Calculated properties

USbTe [P4/nmm]; LDA (VWN); magnetic moment per atom: 0.84 μB/atom [experiment: saturation moment per atom 0.6433 μB (2 K, vibrating-sample magnetometry)]
Hf<sub>2</sub>TiCrN<sub>4</sub> [Pmm2], biaxial ε<sub>∥</sub> = -1.6%, (100) plane; LDA; magnetic moment per atom: 0.22 μB/atom
MoCoFe<sub>2</sub> [P4/mmm]; PBEsol; magnetic moment per atom: 0.24 μB/atom
RuF2I2 [Cmmm]; PBE0; magnetic moment per atom: 0.00 μB/atom
PtNi<sub>7</sub> [P-6m2], biaxial ε<sub>∥</sub> = -2.4%, (0001) plane; PBEsol; magnetic moment per atom: 0.60 μB/atom
InMnVF<sub>6</sub> [P312], -3.6% [11-20] uniaxial strain; LDA; magnetic moment per atom: 0.78 μB/atom
IrCo3 [Pm-3m], on the lattice of IrPd3; r²SCAN+SOC; magnetic moment per atom: 1.80 μB/atom
MoCo [Pm-3m], lattice parameters set to TiCo values; MGGAC; magnetic moment per atom: 1.22 μB/atom
Eu<sub>2</sub>Zn<sub>7</sub>Al [P-4m2], +1% [110] uniaxial strain; PBEsol; magnetic moment per atom: 1.38 μB/atom
FePt3Pd3 [Cm]; HSE06; magnetic moment per atom: 0.82 μB/atom
Co<sub>2</sub>RuSi<sub>2</sub> [R3m], lattice parameters set to Co<sub>2</sub>NiSi<sub>2</sub> values; LDA; magnetic moment per atom: 0.13 μB/atom
Mn<sub>3</sub>CoPtNi [P4mm]; AM05; magnetic moment per atom: 2.22 μB/atom
orthorhombic CuGeO3 [Pmma], +4.5% shear strain between [001] and [100]; rev-vdW-DF2; magnetic moment per atom: 0.19 μB/atom
TiMn<sub>4</sub>In [F-43m]; AM05 (remark: doubtful); magnetic moment per atom: 1.49 μB/atom
WMn<sub>2</sub>InB<sub>4</sub> [Pmmm]; BEEF-vdW; magnetic moment per atom: 0.38 μB/atom
PbFe<sub>4</sub>As<sub>10</sub>O<sub>22</sub> [P-1], biaxial ε<sub>∥</sub> = -1%, (001) plane; r2SCAN (remark: not the ground state); magnetic moment per atom: 0.54 μB/atom